Computed values

1. Ga₆TeSe₅, ultrathin sheet: HSEsol (remark: doubtful) IP 6.11 eV
2. (001) FeTi₂S₄ surface (space group C2/m), 15.2 Å film: AM05 (remark: doubtful) work function Φ 4.86 eV
3. BiSb3Se2Te4 (space group Cm): PET-OMat-S (machine-learned potential) B_0 13 GPa
4. BaMn2Sb2 (space group I4/mmm), Mo substituting for Mn, 25% Mo: DFT (LDA) (remark: not the ground state) electronic density of states near the Fermi level (within about 0.4 eV) 0.797 states/eV per atom, near-E_F spin polarization -17.48 %, net μ_spin per cell 9.332 μB, maximum site-projected spin moment 3.155 μB
5. CoCu2 (space group I4/mmm): PET-OMat-S (machine-learned potential) lowest q = 0 optical phonon frequency ν_opt (minus sign if imaginary) 146.4 cm⁻¹
6. (010) ZrTiSi₄ surface (space group Amm2), 3.6 Å film: optB88-vdW (remark: doubtful: it includes the strain energy of another functional's geometry) surface energy σ 2.07 J/m^2
7. TiAl3-type Pd₃In (space group I4/mmm): DFT-PBEsol formation energy -0.47 eV atom⁻¹
8. (010) TaNb₂CN₂ surface (space group Imm2), 4.4 Å film: DFT-PBE (remark: doubtful: it includes the strain energy of another functional's geometry) surface energy σ 1.24 J/m^2
9. Hf₃S₄Se₂ (space group C2/m), ultrathin sheet, 2 layers: PBE0@PBE calculated E_g (direct) 2.390 eV
10. Ge₃Si₃N₈ (space group P6̄), Liᵢ⁰, 28-atom cell, from the pure elements: PBE+D3(BJ) (remark: doubtful: it includes the strain energy of another functional's geometry) ΔE_f 1.07 eV
11. (001) rock-salt yttrium monoselenide surface, 14.2 Å film: DFT-PBEsol surface energy σ 0.50 J/m^2
12. Ag2CuAl2 (space group Immm), neutral Cu-on-Al antisite, 35-atom cell: DFT-PBE electronic density of states near the Fermi level (within about 0.4 eV) 0.302 states/eV per atom
13. Mg₆SiGe₂ (space group Immm): SevenNet-0+D3(BJ) (machine-learned potential) volume per atom 20.9 Å^3/atom
14. Pt2Si (space group I4/mmm), (100) surface, 5.9 Å film: DFT-PBE work function Φ 5.00 eV; vs lab value: Pt2Si (I4/mmm): work function 5.6 eV (approximate mid-value of reported values)
15. CdZnTe2 (space group P3m1), (11-20) surface, 9.0 Å film: hybrid DFT (HSE06) electron affinity 3.40 eV
16. Mo2SeTe3 (space group P3m1): rev-vdW-DF2 calculated largest gap near E_F 0.562 eV, calculated energy separation between the highest filled and lowest empty states 0.562 eV
17. MgMn₆Sn₃Ge₃ (space group P6̄m2): DFT (r2SCAN) magnetic moment 1.23 Bohr magnetons per atom
18. B1 lithium chloride: PET-OMat-S (machine-learned potential) volume per atom 17.0 Å^3/atom; vs lab value: volume 17.00 Å³/atom (diffraction)
19. Sn₂SSe₃ (space group Cm): PBEsol+D3 (remark: doubtful) orientationally averaged effective hole mass (harmonic average) 0.866 m_e
20. Al3NP2 (space group C222), neutral Cu interstitial, 24-atom cell, from the pure elements: PET-OMAD-S (machine-learned potential) ΔE_f 0.48 eV
21. (110) rock-salt strontium telluride surface (space group Fm3̄m), 11.7 Å film: DFT-PBEsol electron affinity 2.73 eV; vs lab value: SrTe (Fm-3m): electron affinity 2.4 eV (temperature dependence of conductivity and thermionic emission)
22. Zn4SeTe3 (space group P-4m2), neutral Zn vacancy (next to 4 Te), 32-atom cell: DFT (LDA) (remark: doubtful) net μ_spin per cell 0.001 μB
23. InAlS2, sheet: PBE+D3 calculated band-gap energy 1.99 eV
24. InGa₂Al₃As₆ (space group Pm): HSE06@PBE calculated largest gap near E_F 1.522 eV, calculated energy separation between the highest filled and lowest empty states 1.522 eV
25. (010) Ti₂NbN₃ surface (space group Immm), 8.6 Å film: DFT-PBEsol calculated band-gap energy 0.00 eV
26. (112̄0) Ga₅P₂As₂Sb surface (space group R3m), 6.1 Å film: PBE+D3 calculated E_g (direct) 0.416 eV
27. (100) BaLaGaO₄ surface (space group I4mm), 6.0 Å film: PBE0@PBE electron affinity 2.15 eV
28. lanthanum yttrium oxide (space group P3m1), Vac_{O}⁰ (site 8 of 9), 45-atom cell: HSE06@PBE calculated largest gap near E_F 4.026 eV, calculated energy separation between the highest filled and lowest empty states 1.280 eV
29. Bi₄Se₄IBr₃ (space group Pm): rev-vdW-DF2 orientationally averaged effective hole mass (harmonic average) 0.757 m_e
30. HfPtS₄ (space group P2/m), ultrathin sheet, 3 layers: DFT (LDA) electron affinity 5.45 eV
31. Mn2Fe2Co (space group Cm): DFT-PBEsol minimum distance between any two atoms 2.412 Å
32. AgSbS₃ (space group C2/m): DFT-PBEsol formation energy 0.00 eV atom⁻¹